First-principles data

Be₄OF₆ (P6₃mc), start: r²SCAN; GW (G0W0@r2SCAN); calculated bandgap energy: 13.47 eV
LiAgGa₂S₄ (I4̄); hybrid DFT (HSE06); calculated bandgap energy: 3.21 eV
Cu₂AlBS₄ (Pc); hybrid DFT (HSE06); calculated bandgap energy: 3.28 eV
PdTiF₆ (R3̄); hybrid DFT (HSE06); calculated bandgap energy: 4.06 eV
CuNbI₆ (Amm2); hybrid DFT (HSE06); calculated bandgap energy: 0.55 eV
Si2O(BO3)2 (Cm); hybrid DFT (HSE06); calculated bandgap energy: 7.44 eV
CuMnTeI (I212121); hybrid DFT (HSE06); calculated bandgap energy: 2.57 eV
Rb₂Ti₅O₈N₂ (Cm); hybrid DFT (HSE06); calculated bandgap energy: 3.32 eV
Ba₂PbTiO₅ (P4mm); r2SCANh; calculated bandgap energy: 2.44 eV
lithium tungstate-IV (C2/c); hybrid DFT (HSE06); calculated bandgap energy: 5.38 eV; vs measured: Li2WO4 (R-3): optical gap = 3.5 eV (indirect-transition Tauc fit, Kubelka-Munk Tauc plot)
rubidium tellurate (Rb₂TeO₄) (I4/mmm); hybrid DFT (HSE06); calculated bandgap energy: 3.00 eV
Na₂RuTaO₆ (P2₁/c); hybrid DFT (HSE06); calculated bandgap energy: 1.27 eV
NaCuC₂ (P4/mmm); r2SCANh; calculated bandgap energy: 1.73 eV
Zn3FeSe4 (P-4m2); hybrid DFT (HSE06); calculated bandgap energy: 2.46 eV
K₃Fe₅F₁₅ (Pbam); r2SCAN+U+rVV10; calculated bandgap energy: 0.00 eV
NaF (Pm-3m); GW (G0W0@r2SCAN); calculated bandgap energy: 11.58 eV; vs measured: NaF (Fm-3m): band gap = 11.5 eV (approximate)
RbLiSiF₆ (P312); hybrid DFT (HSE06); calculated bandgap energy: 9.31 eV
NaLaFeO₄ (P4/nmm); r2SCAN+U+rVV10; calculated bandgap energy: 0.00 eV
zirconium triselenide (ZrSe₃) (P2₁/m); hybrid DFT (HSE06); calculated bandgap energy: 1.04 eV; vs measured: band gap = 1.1 eV (single crystal, 295 K, optical absorption)
Tl₂BiInO₄ (C2/c); DFT (r2SCAN); calculated bandgap energy: 1.67 eV
CaB2O4 (Aea2); hybrid DFT (HSE06); calculated bandgap energy: 7.17 eV
Mo₂IrB₆ (Cmcm); DFT (PBE); calculated bandgap energy: 0.00 eV
vacancy-ordered double perovskite Rb2ZrI6 (Fm-3m); hybrid DFT (HSE06); calculated bandgap energy: 2.54 eV
Na₃BP₂ (C2/c); DD-RSH-CAM; calculated bandgap energy: 2.72 eV